Simulation summary

Formula; Symmetry; Case; observed; Method; Remark; Result
Ni3Ge4; C2/m, no. 12; (0 0 1) slab, 14.0 Å film; -; DFT (LDA); -; theoretical band gap Eg 0.00 eV
Ta4GaTe2Se2S4; Imm2; -; -; DFT (PBEsol); -; incompressibility 69 GPa
Cs2Sn2O3; R-3m, no. 166; neutral O vacancy (V_O), 28-atom cell, from the pure elements; -; rVV10; doubtful: it includes the strain energy of another functional's geometry; formation energy 4.02 eV
ordered Mg0.5Zn0.5O; P-6m2, no. 187; -; -; PBEsol+D3; -; volume 11.1 Å3/atom
L21 TiCo2Si; -; (1 1 0) slab, 8.0 Å film; -; DFT (r2SCAN); -; E_vac − EF 4.39 eV
titanium trisulphide; P21/m, no. 11; Cr substitutional on Ti (Cr_Ti), 1 in 8; undoped TiS3 (P21/m): band gap = 0.9 eV (77 K, photocurrent spectroscopy); v2-sregTM; -; "theoretical maximum gap around the Fermi energy 0.445 eV; theoretical energy gap between occupied and unoccupied states 0.445 eV"
HfCuGe2; P4/nmm, no. 129; (1 0 1) slab, 10.4 Å film; -; MS-B86bl; -; D(E) averaged from about 0.2 eV below to about 0.2 eV above EF 0.499 states/eV per atom
γ-titanium monoaluminide; -; As substitutional on Al (As_Al), 6.25% As; -; DFT (r2SCAN); -; "a-axis length 2.810 angstrom; length of lattice vector c 4.051 angstrom; mean dopant–neighbour distance over the 12 closest atoms 2.822 angstrom; atomic volume change ΔΩ/Ω0 -0.423 %"
Nb3B4; C2/m, no. 12; Ta substitutional on Nb (Ta_Nb) (7-fold site), 1 in 15; -; hybrid DFT (HSE06); -; D(E) averaged from about 0.4 eV below to about 0.4 eV above EF 0.248 states/eV per atom
wurtzite ZnTe; P63mc; -; volume = 27.59 Å³/atom (diffraction); DFT (PBEsol); -; volume 27.9 Å3/atom
Rh3CoGa4; P4/mmm, no. 123; -; -; DFT (r2SCAN); -; "D(E) averaged from about 0.4 eV below to about 0.4 eV above EF 0.314 states/eV per atom; spin polarization P close to the Fermi level 19.85 %; maximum local spin moment 1.008 μ_B"
Sc4Y4As4BiSb3; R3m, no. 160; -; -; DFT (PBEsol); -; "polycrystalline shear modulus in the Voigt-Reuss-Hill approximation 42.79 GPa; Young's modulus (Voigt–Reuss–Hill average) 108.2 GPa; elastic stiffness coefficient c11 127.2 GPa; elastic stiffness coefficient c12 41.33 GPa; elastic stiffness coefficient c13 58.32 GPa; elastic stiffness coefficient c33 116.5 GPa"
barite (barium sulphate); -; (0 0 1) slab, 10.7 Å film; -; vdW-DF3-opt2; -; theoretical band gap Eg 4.93 eV
copper(II) metasilicate; Pmma, no. 51; Fe substitutional on Si (Fe_Si), 1 in 6; -; BEEF-vdW; not the ground state; "total magnetic moment per cell 4 μ_B; maximum local spin moment 3.445 μ_B"
Co8Sn; I4/mmm; -; -; hybrid DFT (HSE06); -; net magnetic moment μ 1.57 Bohr magnetons per atom
TaRuP; Pnma, no. 62; neutral P antisite on the Ru site (P_Ru), 24-atom cell; -; hybrid DFT (HSE06); -; D(E) averaged from about 0.4 eV below to about 0.4 eV above EF 0.306 states/eV per atom
SrRh2; P63/mmc; -; -; r2SCAN-L; -; D(E) averaged from about 0.4 eV below to about 0.4 eV above EF 1.009 states/eV per atom
MgHg2Te3; Imm2, no. 44; (1 0 0) slab, 9.2 Å film; -; DFT (r2SCAN); -; surface energy γ 0.21 J/m2
Ba5P4; Cmce, no. 64; La substitutional on Ba (La_Ba) (14-fold site), 1 in 20; -; hybrid DFT (HSE06); -; "theoretical maximum gap around the Fermi energy 0.774 eV; theoretical energy gap between occupied and unoccupied states 0.615 eV; total magnetic moment per cell 1 μ_B; maximum local spin moment 0.271 μ_B"
LiAl3Cu12; Im-3m, no. 229; -; -; DFT (r2SCAN); -; "theoretical density 7.365 g cm⁻³; average distance from each atom to its closest neighbor 2.565 angstrom; a-axis length 7.265 angstrom; average distance d_avg from Li to the 12 nearest atoms 2.565 angstrom; average distance d_avg from Al to the 12 nearest atoms 2.570 angstrom"
CoPtNiAl; R3m, no. 160; -; -; DFT (PBEsol); -; volume 12.6 Å3/atom
Sc3PdCu2Zn3; P-62m, no. 189; -; -; SevenNet-0 (machine-learned potential); -; "elastic stiffness coefficient c44 28.72 GPa; maximum zone-centre vibrational frequency of the computational cell 185.9 cm-1; VRH Poisson's ratio 0.396; isotropic aggregate VP 4.489 km/s; S-wave velocity of the polycrystalline material 1.863 km/s; Debye temperature from elastic constants 244.9 K"
FePd7; Fm-3m, no. 225; neutral Pd vacancy (V_Pd) (next to 12 Pd), 32-atom cell, Fe-rich; -; hybrid DFT (HSE06); doubtful: it includes the strain energy of another functional's geometry; formation energy 1.23 eV
La3HfSb5; P63/mcm; Y substituting for La, 1 in 12; -; hybrid DFT (HSE06); doubtful: it includes the strain energy of another functional's geometry; energy of substitution 0.61 eV
CoPt2; Cmcm, no. 63; -; -; PBEsol+DMFT; -; "largest paramagnetic-state d-shell local moment at long times 1.439 μ_B; largest instantaneous d-shell moment m_inst 1.851 μ_B; m*/m_band 2.776"
PdGeS2Te; C2/m, no. 12; -; -; GLLB-SC; doubtful; electron band mass 0.35 mₑ
Sc3InAl3N7; Cm, no. 8; neutral Al vacancy (V_Al) (site 3 of 3), 42-atom cell; -; DFT (r2SCAN); doubtful: the moment doesn't fit the electron count, so bands are partly filled on this k-mesh; "total magnetic moment per cell 2.483 μ_B; maximum local spin moment 0.356 μ_B"
LuVO4; C2/c; Rh substituting for Lu, 1 in 4; -; vdW-DF-cx; -; theoretical energy gap between occupied and unoccupied states 0.000 eV
Cs2Li4AsSb; Pmm2, no. 25; Pt substitutional on Li (Pt_Li) (next to 1 As, 3 Li and 2 Sb), 1 in 16; -; hybrid DFT (HSE06); -; energy of substitution 0.82 eV
ZrTiPdIn; P4mm, no. 99; (1 1 0) slab, 6.4 Å film; -; r2SCAN+SOC; -; D(E) averaged from about 0.2 eV below to about 0.2 eV above EF 0.767 states/eV per atom
Hf4InTe8; R-3m, no. 166; -; -; DFT (PBEsol); -; D(E) averaged from about 0.4 eV below to about 0.4 eV above EF 0.368 states/eV per atom
Ag3Al; P-6m2, no. 187; (11-20) slab, 4.3 Å film; -; hybrid DFT (HSE06); -; E_vac − EF 4.42 eV